Simulation summary

## CaFe4B4 (P42/n, #86)
r²SCAN results
max. atomic moment: 1.82 μ_B
J_s: 0.00 T
magnitude of the spin polarization at the Fermi level: 0.0 %
magnetic energy difference ΔE = E_other − E_FM (lowest-energy other order): -99 meV per magnetic atom

## LiAlF4 (P21/c)
r²SCAN results
mass density: 3.15 g cm⁻³
energy relative to the most stable decomposition products: 8 meV/atom
atomization energy per atom: 5.09 eV per atom

## CoOs3As8 (P2/m, #10)
r²SCAN results
theoretical energy band gap: 0.00 eV

## LiFeCr4Se8 (F-43m, #216), transition: Curie
PBE force theorem, Monte Carlo results
force-theorem Curie point: 293 K

## KSi2O4Br (C2/m, #12)
r2SCAN+rVV10 results
atomic volume: 20.8 A^3/atom

## Hg2SeO2F2 (P2/c)
r2SCAN+rVV10 results
total magnetic moment per atom: 0.00 Bohr magnetons per atom

## Rh3SeI7 (P3m1, #156)
HSE results
theoretical minimum direct energy gap: 1.54 eV

## HfPtCu (Cmcm, #63), compare: elements
DFT-LDA results
LDA equilibrium volume: 15.72 A^3/atom
LDA formation energy: -0.765 eV per atom

## Ag3RuO4 (P-1, #2)
r²SCAN results
total magnetic moment per atom: 0.38 Bohr magnetons per atom

## Be2CrO3 (P42/mmc)
r2SCAN+U results
enthalpy of formation: -2.62 eV per atom

## LiPd2GaO6 (C2/c, #15)
r²SCAN results
enthalpy of formation: -1.14 eV per atom

## HfIBr (P21/m, #11)
HSEsol results
atomic volume: 29.9 A^3/atom

## Na4LiAu3O4 (Pmn21)
r2SCANh results
theoretical energy band gap: 2.57 eV

## Cs2HgSn (C2, #5)
r²SCAN results
total magnetic moment per atom: 0.00 Bohr magnetons per atom

## Na2Pd3Pb4 (R-3m)
r²SCAN results
energy relative to the most stable decomposition products: 19 meV/atom
atomization energy per atom: 3.12 eV per atom
DOS at the Fermi level: 0.44 per eV per atom

## CaB2O4 (C2/c, #15)
r²SCAN results
total magnetic moment per atom: 0.00 Bohr magnetons per atom

## Fe2BeSi2 (I4mm)
r²SCAN results
mass density: 6.02 g cm⁻³
energy relative to the most stable decomposition products: 13 meV/atom
atomization energy per atom: 4.75 eV per atom
DOS at the Fermi level: 0.02 per eV per atom

## Sr2Cu3O5 (Cmmm)
r2SCAN+rVV10 results
atomic volume: 13.6 A^3/atom

## SrCaF4 (P-6)
r²SCAN results
total magnetic moment per atom: 0.00 Bohr magnetons per atom

## Ti6GaSn (P-3m1, #164)
GGA-PBE results
G-modulus: 24 GPa
Young's modulus: 66 GPa

## Li3PdZn2 (P4/mmm), no spin
r²SCAN results
atomic volume: 15.9 A^3/atom

## VOF (Pmn21)
a test of r2SCAN's magnetic order (no splitting calculated) results
average altermagnetic spin splitting (HSE06): 0.000 eV

## NiPt2Zn (I4/mmm)
r²SCAN results
max. atomic moment: 1.05 μ_B
J_s: 0.29 T
magnitude of the spin polarization at the Fermi level: 57 %
magnetic energy difference ΔE = E_other − E_FM (lowest-energy other order): 12 meV per magnetic atom

## PtVCl6 (R-3, #148)
r2SCAN+U results
mass density: 4.47 g cm⁻³
energy relative to the most stable decomposition products: 102 meV/atom

## K2PtSbAs (P21, #4)
HSE results
theoretical energy band gap: 1.02 eV

## NiP2 (Pnma, #62)
GGA-PBE results
atomic volume: 15.1 A^3/atom
experimental value: NiP2 (C2/c): volume = 14.50 Å³/atom (diffraction)

## K2PdO3 (C2/m, #12)
GGA-PBE results
total magnetic moment per atom: 0.00 Bohr magnetons per atom

## spinel MgIn2S4
r²SCAN results
atomic volume: 22.5 A^3/atom
experimental value: volume = 21.80 Å³/atom (diffraction)

## InGe2I4Cl (Fmm2, #42)
r2SCAN+rVV10 results
enthalpy of formation: -0.42 eV per atom

## MnSbO2(OH) (Cc, #9)
r2SCAN+U results
theoretical energy band gap: 2.48 eV

## In2SiSe4 (I222, #23)
r2SCAN+rVV10 results
atomic volume: 28.8 A^3/atom

## LiCu3Se3 (P21/m)
r2SCAN+rVV10 results
enthalpy of formation: -0.41 eV per atom